compound	space group	case	theory	volume per atom [Å³/atom]	observed
hexagonal WSi₂	P6₂22, No. 180	-1% uniaxial strain parallel to [11̄00]	r²SCAN+rVV10+SOC	13	unstrained WSi2 (I4/mmm): volume = 13.48 Å³/atom (diffraction)
TiTeSe2S2	P-1	+1.2% biaxial strain in the (100) plane	DFT-LDA	22	-
Hf4NiCu	P4/mmm	-	r²SCAN	18	-
Tl₃VSe₄	I4̄3m, No. 217	-	r²SCAN	30	-
Mg₃Sc₂Fe	P4/mmm, No. 123	-	DFT-LDA	19	-
Zn₄SSeTe₂	Cm, No. 8	-3% uniaxial strain parallel to [010]	HSE	25	-
Ge2SiC	P-4m2	at 3 GPa	r²SCAN	16	-
cubic inverse perovskite Ca₃GeO	-	+0.75% uniaxial strain parallel to [001]	PET-OMat-S (machine-learned potential)	21	unstrained Ca3GeO (Pm-3m): volume = 21.14 Å³/atom (diffraction)
CdHgZn2Te3Se	Cm	-	MACE-MPA-0+D3(BJ) (machine-learned potential)	30	-
IrNiSi4	R-3m	-	GGA-PBEsol	14	-
AuZn₂Al₆	P6̄2m, No. 189	-	OFR2	16	-
K₂SrSnS₄	I4̄2m, No. 121	(001)-plane biaxial strain: -3%	r²SCAN	26	-
stannite Cu2ZnSiTe4	I-42m	-	optB88-vdW	28	-
PbZn3TeSSe2	Cm	-	PBEsol+D3(BJ)	24	-
Be₂SiGeP₃Sb	P1, No. 1	-	MACE-MPA-0 (machine-learned potential)	19	-
SrMgAg	I4/mmm, No. 139	-	r²SCAN	29	-
tetragonal SiS₂	-	-4.5% uniaxial strain parallel to [001]	GGA-PBEsol	22	unstrained SiS2 (I-42d): volume = 21.34 Å³/atom (diffraction)
CuInSi₂O₆	R32, No. 155	-	HSE	9	-
ZrS₂	R3̄m, No. 166	(0001)-plane biaxial strain: -1%	rev-vdW-DF2	22	-
Ga₃AlN₂P₂	Cmm2, No. 35	-	MS1	15	-
Ag2GeS2Se	Cmc21	-	HSE	24	-
MgZnO₂	P6̄m2, No. 187	-	GGA-PBEsol	11	-
BaSr₃Ca₄Sb₄	Amm2, No. 38	-	GGA-PBEsol	34	-
Ba₂LuAsO₆	Fm3̄m, No. 225	-	GGA-PBEsol	13	-